| Formula | Space group | System | Theory | Computed smallest direct gap [eV] | measured |
|---|---|---|---|---|---|
| Cu2MgCl4 | Aem2, no. 39 | - | r²SCAN0 | 3.872 | - |
| Ga4Al3P3As4 | Imm2 | - | HSE12 | 2.243 | - |
| trimagnesium dinitride (Mg3N2) | P63/mmc, no. 194 | - | DFT-r2SCAN | 1.954 | Mg3N2 (Ia-3): band gap 2.8 eV |
| CuAu-ordered Ga2PAs | P-4m2, no. 115 | - | GW (G0W0 from PBE) | 1.662 | GaP0.5As0.5 (alloy, F-43m): smallest direct gap 2.04 eV (polycrystal, 1e+17 carriers per cm³, 300 K, electroreflectance) |
| Li5HF4 | R-3m, no. 166 | under biaxial strain of +4.5% in the (0001) plane | SG4 | 5.417 | - |
| C4H12Si | Pnma, no. 62 | under 4 GPa pressure | non-SCC DFTB+LJ (tight binding) | 13.30 | - |
| CuH4WNTe4 | I-4, no. 82 | - | TPSSh | 1.449 | - |
| AlGa3S4I4 | Cm, no. 8 | - | EV93 | 1.661 | - |